DFT results

Calculations on CrWHfN3 in P3m1 with PET-OMat-S (machine-learned potential) (remark: not the ground state) yield a C44 of 140.7 GPa, a frequency of the highest optical mode at Γ in the computed cell of 573.2 cm-1, a ν_VRH of 0.331, a polycrystalline longitudinal sound velocity of 5.521 km/s, a S-wave velocity of the polycrystalline material of 2.776 km/s and an elastic Debye temperature θ_D of 427.2 K.

Calculations on TaNbO4 in Cmmm (at 3 GPa) with PBEsol yield a longest O–neighbour distance in the first coordination sphere of 2.066 Å and a ΔV/V_0 of -1.113 %.

With r2SCAN, we obtain for Ba2TiSnO6 in P4/mmm (remark: doubtful: it includes the strain energy of another functional's geometry) a heat of formation of -2.94 eV atom⁻¹.

With PET-OMat-S (machine-learned potential), we obtain for Al2NP in P3m1 (+1% biaxial strain in the (0001) plane) a cell volume per atom of 15.5 Å³/atom.

Calculations on Bi2RuFeO6 in R3 with CHGNet 0.3.0 (machine-learned potential) yield a cell volume per atom of 13.1 Å³/atom.

With PBE, we obtain for CdMnSeTe in P3m1 a heat of formation of -0.35 eV atom⁻¹.

Measurements on CsPb2Cl5 (I4/mcm) find a = 8.107, c = 14.698 Å (223 K, diffraction). With PBEsol, we obtain for tetragonal CsPb2Cl5 in I4/mcm a lattice parameter a of 8.005 Å, a lattice constant c of 14.76 Å, a ρ of 5.087 g/cm^3, a ⟨d_NN⟩ of 2.894 Å, a shortest Pb–X distance (X in the first shell) of 2.767 Å and a longest Pb–neighbour distance in the first coordination sphere of 3.134 Å.

Calculations on GaAlN2 in P3m1 with PBEsol yield a calculated minimum direct band gap of 2.740 eV.

With PBE+D3(BJ), we obtain for In4Te2SeS in Cm a m_h* (harmonic average over directions) of 0.131 m0, a VRH shear modulus G of 13.20 GPa, a Hill-averaged Young's modulus of 33.65 GPa and a ν_VRH of 0.274.

With PBEsol, we obtain for TaCrN2 in P4/mmm (+4.5% biaxial strain in the (001) plane) a net magnetic moment μ of 0.66 μB/atom.

With PBE, we obtain for VWN2 in Pmm2 (remark: doubtful: it includes the strain energy of another functional's geometry) a heat of formation of -0.66 eV atom⁻¹.

Calculations on SnPbGe2 in Pmm2 (+3% shear strain between [010] and [100]) with MACE-MPA-0 (machine-learned potential) yield a strain energy per atom of 0.661 meV/atom and a shear component of the stress tensor of 0.232 GPa.